DFT results

Crystal  Symmetry  Case  Theory  Remark  Result  lab value
SiGe2C  P-4m2  +1.5% [100] uniaxial strain, lateral dimensions fixed  GFN1-xTB (tight binding)  -  density of states within about 0.2 eV of the Fermi level 0.093 states/eV per atom; energy relative to the unstrained cell 1.899 meV/atom; uniaxial stress, positive in tension 2.237 GPa  -
K2NiF4-type SRO214  -  (001) biaxial strain, ε∥ = -2.25%, ε⊥ = 0  PBEsol  -  density of states within about 0.2 eV of the Fermi level 0.410 states/eV per atom; energy relative to the unstrained cell 19.29 meV/atom; mean in-plane stress, positive in tension -10.72 GPa  -
perovskite-type Mn4C  Pm-3m  -  PBEsol  doubtful  density of states within about 0.2 eV of the Fermi level 0.804 states/eV per atom; largest spin moment on one atom 3.005 μB  -
face-centered cubic elemental rhodium  -  -  r2SCAN  -  density of states within about 0.2 eV of the Fermi level 1.251 states/eV per atom; mean Fermi velocity 6.349 10⁵ m/s  -
FePSe3  R-3  -  PBEsol  doubtful  density of states within about 0.2 eV of the Fermi level 0.552 states/eV per atom  -
RuCoPtSi6  Imm2  -  r2SCAN  -  density of states within about 0.2 eV of the Fermi level 0.362 states/eV per atom  -
Ir2PtNiSi4  Pm  +2.4% [100] uniaxial strain, lateral dimensions fixed  PBE  -  density of states within about 0.2 eV of the Fermi level 0.272 states/eV per atom; energy relative to the unstrained cell 8.846 meV/atom; uniaxial stress, positive in tension 8.028 GPa  -
rock-salt VN  Fm-3m  -  PBE  -  density of states within about 0.2 eV of the Fermi level 0.848 states/eV per atom; mean Fermi velocity 4.275 10⁵ m/s; shear modulus (Hill average) 159.2 GPa; Young's modulus (Hill average) 408.5 GPa; elastic constant C11 611.0 GPa; elastic constant C12 165.6 GPa  shear modulus 142 GPa (NaCl type), Young's modulus 357 GPa (NaCl type); VN (Fm-3m): C11 533 GPa (film, line-focus acoustic microscopy), C12 135 GPa (film, line-focus acoustic microscopy)
Fe7Mo  P-6m2  at 4 GPa  r2SCAN+rVV10  -  density of states within about 0.2 eV of the Fermi level 1.077 states/eV per atom  -
Ta2Nb2C2TeS  Pmm2  +2% uniaxial strain parallel to [010]  revPBE  -  density of states within about 0.2 eV of the Fermi level 0.332 states/eV per atom; energy relative to the unstrained cell 4.965 meV/atom; uniaxial stress, positive in tension 5.347 GPa  -
Sr2BiNbO6  P4/mmm  -  LDA  -  density of states within about 0.2 eV of the Fermi level 0.128 states/eV per atom  -
Hf2Zr2C3N  R-3m  (0001) biaxial strain, ε∥ = +1%, ε⊥ = 0  r2SCAN  -  density of states within about 0.2 eV of the Fermi level 0.135 states/eV per atom; energy relative to the unstrained cell 4.559 meV/atom; mean in-plane stress, positive in tension 5.892 GPa  -